{"formula": "FeNiAl2Si", "sg": "P3m1", "xc": "DFT (r2SCAN)", "density [g/cm³]": 4.99, "energy above competing phases [meV/atom]": 86, "cohesive energy [eV/atom]": 4.61, "states at Fermi level [per eV per atom]": 0.29}
{"formula": "BaSnAs2", "sg": "I-42d", "case": "no spin", "xc": "DFT (PBE)", "energy of formation [eV/atom]": -0.59}
{"formula": "Sr3NiH2O3", "sg": "Pmm2", "xc": "DFT (r2SCAN)", "energy of formation [eV/atom]": -1.87}
{"formula": "nickel(III) phosphate (NiPO4)", "sg": "C2/c", "xc": "DFT (r2SCAN)", "largest atomic moment [μB]": 0.97, "magnetisation [T]": 0.20, "size of the spin polarisation at Fermi level [%]": 20, "lead of parallel spins over the best other order [meV per magnetic atom]": 11}
{"formula": "lithium metavanadate (LiVO3)", "sg": "Ama2", "xc": "r2SCAN+rVV10", "net moment [μB/atom]": 0.00}
{"formula": "Ba2AsP5", "sg": "Cm", "xc": "r2SCAN+rVV10", "energy of formation [eV/atom]": -0.82}
{"formula": "Cr2TaO6", "sg": "P21", "xc": "r2SCAN+U+rVV10", "net moment [μB/atom]": 0.56}
{"formula": "CsInO2", "sg": "P4/nmm", "xc": "DFT (r2SCAN)", "net moment [μB/atom]": 0.00}
{"formula": "LiYSn", "sg": "P-62m", "xc": "DFT (r2SCAN)", "density [g/cm³]": 4.99, "energy above competing phases [meV/atom]": 6, "cohesive energy [eV/atom]": 3.75, "states at Fermi level [per eV per atom]": 0.09}
{"formula": "RaBaPbTeO6", "sg": "R3", "xc": "hybrid DFT (HSE06)", "computed least direct gap [eV]": 4.14, "density [g/cm³]": 8.01, "energy above competing phases [meV/atom]": 2}
{"formula": "LuZr2O5F", "sg": "P3m1", "xc": "r2SCANh", "computed least direct gap [eV]": 5.49, "density [g/cm³]": 7.42, "energy above competing phases [meV/atom]": 75}
{"formula": "BaPt(CN)4", "sg": "Immm", "xc": "DFT (r2SCAN)", "net moment [μB/atom]": 0.00}
{"formula": "ordered ReO3-type FeZrF6", "xc": "DFT (r2SCAN)", "computed least direct gap [eV]": 0.95}
{"formula": "HfSnO3", "sg": "R3m", "xc": "hybrid DFT (HSE06)", "computed least direct gap [eV]": 3.70}
{"formula": "Mg2BeSe3", "sg": "Cmc2_1", "xc": "hybrid DFT (HSE06)", "computed band gap [eV]": 3.90}
{"formula": "Rb3NiCl5", "sg": "P6_3/mcm", "xc": "r2SCAN+U", "density [g/cm³]": 3.28, "energy above competing phases [meV/atom]": 96}
{"formula": "cubic arsenious oxide", "xc": "r2SCAN+rVV10", "energy of formation [eV/atom]": -1.29, "expt.": "formation enthalpy = -1313.9 kJ/mol (octahedral, 298 K)"}
{"formula": "Th3P4-type Pa3As4", "case": "no spin", "xc": "DFT (r2SCAN)", "density [g/cm³]": 10.50, "cohesive energy [eV/atom]": 5.54, "states at Fermi level [per eV per atom]": 1.638}
{"formula": "TlCl3", "sg": "C2/m", "xc": "rev-vdW-DF2", "density [g/cm³]": 4.56, "energy above competing phases [meV/atom]": -52, "expt.": "density = 4.7 g/cm³ (monoclinic)"}
{"formula": "RbNb3O2N4", "sg": "Immm", "xc": "r2SCAN+rVV10", "volume [Å³/atom]": 15.2}
{"formula": "YBeB", "sg": "P6_3/mmc", "xc": "DFT (r2SCAN)", "density [g/cm³]": 4.22, "energy above competing phases [meV/atom]": 135, "cohesive energy [eV/atom]": 4.95, "states at Fermi level [per eV per atom]": 0.42}
{"formula": "NaCo2OsO6", "sg": "Fdd2", "xc": "r2SCAN+U", "computed band gap [eV]": 0.43}
{"formula": "NaInS2", "sg": "R-3m", "xc": "r2SCAN+rVV10", "density [g/cm³]": 4.06, "energy above competing phases [meV/atom]": -81, "cohesive energy [eV/atom]": 3.60}
{"formula": "ErCu2In", "sg": "Fm-3m", "xc": "DFT (r2SCAN)", "remark": "4f levels left out", "computed band gap [eV]": 0.00}
{"formula": "strontium metagermanate (SrGeO3)", "sg": "Pm-3m", "xc": "an optimally tuned hybrid with spin-orbit coupling", "computed band gap [eV]": 2.86, "expt.": "band gap = 2.7 eV (cubic perovskite)"}
{"formula": "Na(BF4)Ne", "sg": "Pc", "xc": "DFT (r2SCAN)", "net moment [μB/atom]": 0.00}
{"formula": "AgAlTe2", "sg": "P-4m2", "xc": "DFT (r2SCAN)", "energy of formation [eV/atom]": -0.41}
{"formula": "Hg2BrCl", "sg": "P213", "xc": "r2SCAN+rVV10", "net moment [μB/atom]": 0.00}
{"formula": "Mg2TeS", "sg": "Pbam", "xc": "DFT (PBE)", "net moment [μB/atom]": 0.00}
{"formula": "B14Se5", "sg": "C2", "xc": "r2SCAN+rVV10", "density [g/cm³]": 3.67, "energy above competing phases [meV/atom]": 20, "cohesive energy [eV/atom]": 5.52}
{"formula": "BaY2NiO5", "sg": "Immm", "xc": "r2SCAN+U", "density [g/cm³]": 6.11, "energy above competing phases [meV/atom]": 9}
{"formula": "rubidium hexafluorobismuthate (RbBiF6)", "sg": "R-3", "xc": "hybrid DFT (HSE06)", "computed least direct gap [eV]": 5.43}